Calculated properties

Task: estimate the HSE06 hybrid DFT result for a neutral vacancy on the Li sublattice (site 2 of 2) in Li₃IrO₄ in P-1, No. 2 (32 atoms per supercell).
Answer: calculated widest gap near the Fermi level 0.786 eV, calculated gap between filled and empty levels 0.786 eV and largest spin moment on one atom 1.214 μB

Task: estimate the B3LYP result for Cu₂CdSiSSe₃ in Cm, No. 8.
Answer: calculated widest gap near the Fermi level 1.975 eV and calculated gap between filled and empty levels 1.975 eV

Q: What does DSH give for P substituting for Se in TeOSe in P21/m (1 in 8) (remark: doubtful)?
A: The calculated widest gap near the Fermi level is 1.034 eV.

Q: What does HSE06 hybrid DFT give for an Y-on-Sr substitution (site 3 of 3) in Sr₃Sc₄O₉ in R3, No. 146 (1 of 6 replaced)?
A: The calculated widest gap near the Fermi level is 3.770 eV, the calculated gap between filled and empty levels is 1.137 eV, the net spin moment of the cell is 1 μB and the largest spin moment on one atom is 0.076 μB.

Task: estimate the HSE06 hybrid DFT result for a P-on-Sb substitution (site 3 of 3) in In₂AsSb in Pm, No. 6 (1 of 6 replaced).
Answer: calculated widest gap near the Fermi level 0.224 eV and calculated gap between filled and empty levels 0.224 eV
In experiments on InAs0.50Sb0.50 (alloy, zinc blende, F-43m), the band gap is 0.11 eV (film, 5 K, magneto-infrared transmission).

Q: What does HSE06+D3(BJ) give for Ga₄TeS₃ in P3m1, No. 156?
A: The calculated widest gap near the Fermi level is 1.030 eV and the calculated gap between filled and empty levels is 1.030 eV.

Q: What does HSE06+D3(BJ) give for a P-on-S substitution (site 5 of 5) in Hf₂Zr₂S₅Se₃ in P3m1, No. 156 (1 of 15 replaced) (remark: doubtful)?
A: The calculated widest gap near the Fermi level is 0.815 eV, the net spin moment of the cell is 0.500 μB and the largest spin moment on one atom is 0.103 μB.

Task: estimate the r²SCAN0 result for Ga₂AlN₃ in P-4m2, No. 115.
Answer: calculated widest gap near the Fermi level 4.743 eV and calculated gap between filled and empty levels 4.743 eV
As measured, Ga2AlN3 (alloy, P63mc) has a band gap of 4.09 eV (film, photoluminescence peak).

Task: estimate the HSE06 hybrid DFT result for a Fe-on-Zn substitution in chalcopyrite ZnGeAs₂ in I-42d, No. 122 (1 of 8 replaced).
Answer: calculated widest gap near the Fermi level 0.943 eV, calculated gap between filled and empty levels 0.943 eV, net spin moment of the cell 4 μB and largest spin moment on one atom 3.495 μB
In experiments on undoped ZnGeAs2 (chalcopyrite, I-42d), the band gap is 1.15 eV (300 K).

Q: What does HSE06 hybrid DFT give for an Al-on-Si substitution (site 2 of 5) in GeSi₁₃ in R3, No. 146 (1 of 39 replaced)?
A: The calculated widest gap near the Fermi level is 0.955 eV and the calculated gap between filled and empty levels is 0.000 eV.

Task: estimate the HSE06 hybrid DFT result for a Hf-on-Bi substitution in Ba₂BiSbO₆ in C2/m, No. 12 (1 of 4 replaced).
Answer: calculated widest gap near the Fermi level 2.664 eV and calculated gap between filled and empty levels 0.000 eV

Q: What does optB86b-vdW give for a Ge-on-As substitution (next to 3 Al and 1 Ga) in GaAl₄PAs₄ in Cm, No. 8 (1 of 20 replaced)?
A: The calculated widest gap near the Fermi level is 1.233 eV and the calculated gap between filled and empty levels is 0.000 eV.

Task: estimate the DD-RSH-CAM result for YSc₂In₃N₆ in Pmm2, No. 25.
Answer: calculated widest gap near the Fermi level 2.364 eV and calculated gap between filled and empty levels 2.364 eV

Task: estimate the HSE06 hybrid DFT result for a neutral vacancy on the O sublattice (next to 1 Nb and 2 Ni) in NiNbO₄ in I4₁md, No. 109 (36 atoms per supercell) (remark: doubtful: the run may have ended in a false, metastable or unconverged electronic or spin state).
Answer: calculated widest gap near the Fermi level 0.498 eV, calculated gap between filled and empty levels 0.000 eV and largest spin moment on one atom 1.619 μB

Task: estimate the r²SCAN-L result for a Hf-on-Pb substitution in rock-salt PbSe (doped with 6.25% hafnium) (remark: doubtful: the moment doesn't fit the electron count, so bands are partly filled on this k-mesh).
Answer: calculated widest gap near the Fermi level 0.967 eV and calculated gap between filled and empty levels 0.000 eV
In experiments on undoped PbSe (cubic, Fm-3m), the band gap is 0.28 eV (298 K).

Task: estimate the PBE0 result for a neutral Se interstitial in Cd5SSe4 in I-4 (30-atom cell).
Answer: calculated widest gap near the Fermi level 2.001 eV and calculated gap between filled and empty levels 2.001 eV

Task: estimate the r2SCAN meta-GGA result for a neutral Te-on-As antisite in CrAsTe in P213 (24-atom cell).
Answer: calculated widest gap near the Fermi level 0.685 eV and calculated gap between filled and empty levels 0.000 eV

Task: estimate the HSE06 hybrid DFT result for a Sb-on-In substitution in WZ InP (1 of 24 replaced).
Answer: calculated widest gap near the Fermi level 0.633 eV and calculated gap between filled and empty levels 0.565 eV
In the lab, InP (P63mc) shows a band gap of 1.42 eV (nanostructure, 300 K, photoluminescence).

Task: estimate the HSE06 hybrid DFT result for an I-on-Te substitution in Hg₃STe₂ in C2, No. 5 (1 of 8 replaced).
Answer: calculated widest gap near the Fermi level 0.581 eV and calculated gap between filled and empty levels 0.000 eV

Q: What does DD-RSH-CAM give for a neutral I vacancy in CsICl6 in R-3m (32-atom cell) (remark: doubtful: the cell's symmetry or starting geometry may have kept it from a lower structure)?
A: The calculated widest gap near the Fermi level is 1.677 eV, the calculated gap between filled and empty levels is 1.677 eV, the net spin moment of the cell is 5 μB and the largest spin moment on one atom is 0.676 μB.

Task: estimate the HSE06 hybrid DFT result for a S-on-As substitution (next to 1 Al and 3 Ga) in Ga₂Al₂AsSb₃ in Pm, No. 6 (1 of 4 replaced).
Answer: calculated widest gap near the Fermi level 0.598 eV and calculated gap between filled and empty levels 0.000 eV

Task: estimate the PBE0 result for a neutral Ga-on-P antisite (next to 2 Al, 1 Ga and 1 Sc) in Sc3Ga2Al3P8 in Cmm2 (32-atom cell).
Answer: calculated widest gap near the Fermi level 1.357 eV and calculated gap between filled and empty levels 1.357 eV

Q: What does SCAN+rVV10 give for Pb substituting for In in CuInSiTe4 in I-4 (1 in 5)?
A: The calculated widest gap near the Fermi level is 0.873 eV and the calculated gap between filled and empty levels is 0.000 eV.

Q: What does r²SCAN+D3(BJ) give for B substituting for Ga (site 2 of 2) in GaAl2P3 in P3m1 (1 in 8)?
A: The calculated widest gap near the Fermi level is 1.535 eV and the calculated gap between filled and empty levels is 1.535 eV.